Calculated properties

In experiments on C2La (I4/mmm), the volume is 16.95 Å³/atom (diffraction). We ran HSE on tetragonal C2La (space group No. 139) and found that its volume is 17 Å³/atom. We ran BLYP on FeMo2O8Rb (space group No. 164) and found that its energy of formation is -2.1 eV/atom. As measured, MnPt (P4/mmm) has a volume of 14.66 Å³/atom (diffraction). When L10 MnPt is calculated with vdW-DF2, the volume is 16 Å³/atom. When Ba2O15P5Rb (space group No. 7) (at the r2SCAN geometry) is calculated with mBJ, the calculated band gap is 8.1 eV. As measured, Ni3S4 (Fd-3m) has a formation enthalpy of -301.2 kJ/mol, or -0.446 eV/atom (298 K). We ran HSE on spinel Ni3S4 and found that its energy of formation is -0.5 eV/atom. In experiments on S3Ti (P21/m), the optical gap is 1.0 eV (rounded literature value). We ran HSE on S3Ti (space group No. 11) (at the r2SCAN+rVV10 geometry) and found that its calculated band gap is 1.1 eV. Experimentally, Mo2N (I41/amd) has a = 4.2, c = 8.01 Å (tetragonal). We ran optB88-vdW on Mo2N (space group No. 141) and found that its lattice constant a is 4.262 Å and its lattice constant c is 8.018 Å. We ran revPBE+D3 on Ba4Ru3O10 (space group Cmce) and found that its isotropic shear modulus is 43.1 GPa, its isotropic Young's modulus is 113 GPa, its isotropic Poisson's ratio is 0.313, its elastic constant C11 is 166 GPa, its elastic constant C12 is 71.2 GPa and its elastic constant C13 is 63.3 GPa. As measured, O3Y2 (Ia-3) has a = 10.596 Å (diffraction). When cubic O3Y2 is calculated with optB86b-vdW, the lattice constant a is 10.600 Å. When Bi6Cu3S10I (space group Pnma) is calculated with SCAN, the energy of formation is -0.3 eV/atom. In the lab, MnS (rock salt, Fm-3m) shows a highest zone-centre phonon of 185 cm⁻¹ (infrared reflectance). We ran B3LYP on β-MnS (space group F-43m) (remark: without LO-TO splitting) and found that its top optical phonon is 265 cm-1. We ran MS2 on PbAlO(BO3) (space group Pnma) and found that its energy of formation is -2.4 eV/atom.